We ran PET-OMat-S (machine-learned potential) on hexagonal Hf4RuAlC2 (P-6m2) (remark: without LO-TO splitting) and found that its maximum zone-center phonon frequency (no LO-TO splitting) is 549 cm-1.
When rhombohedral Ba2Pt2Zn (R-3m) (using the Ba2Rh2Zn cell parameters) is calculated with PBEsol (remark: without LO-TO splitting), the maximum zone-center phonon frequency (no LO-TO splitting) is 178 cm-1.
We ran PBEsol on orthorhombic CsRbAgSb (Ama2) (ε_biax = +3% in the (001) plane, all other strains zero) and found that its E_strain is 8.094 meV atom⁻¹ and its avg. in-plane stress (+ = tension) is 1.046 GPa.
When BeAg2GeSe4 (I-4) is calculated with AM05, the calculated minimum direct energy gap is 0.615 eV.
When tetragonal MgBeSn2P4 (I-4) is calculated with MS1 (remark: doubtful), the conduction-band effective mass is 0.27 m₀.
When rhombohedral Ti2GaN (R3m) is calculated with r2SCAN, the basal-plane ρ_e-ph at 300 K is 18.89 μΩ·cm, the phonon resistivity ρ_ph parallel to c at T = 300 K is 44.33 μΩ·cm, the λ_e-ph is 0.304 and the electron mean free path at 300 K is 6.492 nm.
We ran HISS+SOC on cubic Ba2GaSbO6 (Fm-3m) and found that its calculated minimum direct energy gap is 3.564 eV, its Hill-averaged shear modulus G_H is 96.37 GPa, its Hill Young's modulus E_H is 244.6 GPa, its second-order elastic constant C11 is 253.6 GPa, its second-order elastic constant C12 is 138.0 GPa and its second-order elastic constant C44 is 135.8 GPa.
When rhombohedral Zr3S3Se2Te (R3) is calculated with rVV10, the volume is 25.7 Å3/atom.
When cubic Zr3Rh (Pm-3n) is calculated with HSE03+SOC, the N(E) within ~0.2 eV of E_F is 1.122 states/eV per atom.
We ran GAM on tetragonal iridium diselenide (P42/mnm) and found that its N(E) within ~0.2 eV of E_F is 1.228 states/eV per atom.
We ran r2SCAN on MgCdTe2 (P-4m2) (at 1.5 GPa) (remark: doubtful: two programs disagree under PBEsol) and found that its direction-averaged lattice contribution to the thermal conductivity at 300 K is 5.199 W/(m K), its in-plane (⊥ c) lattice thermal conductivity at 300 K is 5.320 W/(m K) and its average lattice thermal conductivity of the isotopically pure crystal at 300 K is 5.311 W/(m K).
We ran SevenNet-l3i5 (machine-learned potential) on orthorhombic TiNbRh2Pt2Zn2 (C222) and found that its volume is 15.1 Å3/atom.
When Ba2CrSbO6 (Fm-3m) (+0.75% biaxial strain in the (111) plane) is calculated with HSE06, the calculated electronic band gap is 2.68 eV.
When monoclinic Mg2NaInSe4 (Cm) is calculated with PBEsol (remark: doubtful), the hole eff. mass (directional harmonic avg.) is 1.125 m₀.
When B20 manganese monosilicide (ε_biax = +2.25% in the (001) plane, all other strains zero) is calculated with PBEsol+DMFT, the maximum long-time d-shell magnetic moment in the paramagnetic phase is 0.950 μB, the max. d-shell μ_inst is 2.118 μB and the mass enhancement m*/m is 2.195.
We ran r2SCAN on hexagonal dihafnium sulfide (P63/mmc) and found that its a-axis lattice constant is 3.382 Å, its c lattice constant is 11.74 Å, its density ρ is 11.11 g/cc, its mean nearest-neighbour distance is 2.627 Å, its distance from sulfur to the closest atom in its first coordination shell is 2.627 Å and its longest center-to-vertex distance in the S coordination polyhedron is 2.627 Å. Measurements on it find a = 3.37, c = 11.79 Å (X-ray diffraction) and a density of 11 g/cm³ (x-ray).